GaSiS in R3̄m, no. 166, temperature: 300 | Boltzmann equation in r2SCAN+D4 | average κL at 300 K (BTE, r2SCAN): 24.23 W/mK | minimum over directions of the lattice thermal conductivity (LTC) at 300 K using r²SCAN with a dispersion correction: 2.90 W/mK | lattice thermal conductivity anisotropy ratio κ_max/κ_min at 300 K (BTE, r2SCAN): 12.05 | mean relative phonon linewidth at 300 K (dispersion-corrected r2SCAN): 0.5 % | off-diagonal share of the lattice thermal conductivity at 300 K from r2SCAN Boltzmann transport: 0.00 %
RhTiSbO₆ in P4₂nm, no. 102 | r2SCAN+U, at 300 K with vibrations | V(300 K) from r2SCAN+U including phonons: 11.03 Å^3/atom
lanthanum indium oxide in R3̄, no. 148, (21̄1̄3) surface plane | r2SCAN meta-GGA (remark: perhaps lowered by a distortion) | surface energy: 0.9 J/m²
intermetallic Ni₃In₂Ga in P6̄m2, no. 187 | DFT (PBEsol) | magnetic moment per atom: 0.0 μB per atom
Ba4PdAs2 in I-42d, temperature: 300 | Boltzmann equation in r2SCAN+rVV10 | average κL at 300 K (BTE, r2SCAN): 0.97 W/mK | smallest principal value of the lattice thermal conductivity tensor at 300 K from the Boltzmann transport equation with r²SCAN: 0.91 W/mK | lattice thermal conductivity anisotropy ratio κ_max/κ_min at 300 K (BTE, r2SCAN): 1.21 | mean ratio of phonon line width to phonon frequency at 300 K (DFT-BTE, r2SCAN): 2.49 % | off-diagonal share of the lattice thermal conductivity at 300 K from r2SCAN Boltzmann transport: 16.83 %
TaWB2 in Amm2 | r2SCAN meta-GGA | incompressibility: 330 GPa; vs measured: Ta0.5W0.5B (alloy, Cmcm): bulk modulus = 337 GPa (radial X-ray diffraction in a diamond-anvil cell)
Lu₃B₃N in P3̄m1, no. 164 | r2SCAN meta-GGA | incompressibility: 150 GPa
HgIn₂S₃I₂ in C2, no. 5 | Meep, on r2SCAN+rVV10 with the gap of HSE06 | wire-grid ER (193 nm): 36.5 dB | TM transmittance of the wire grid at 193 nm: 26 %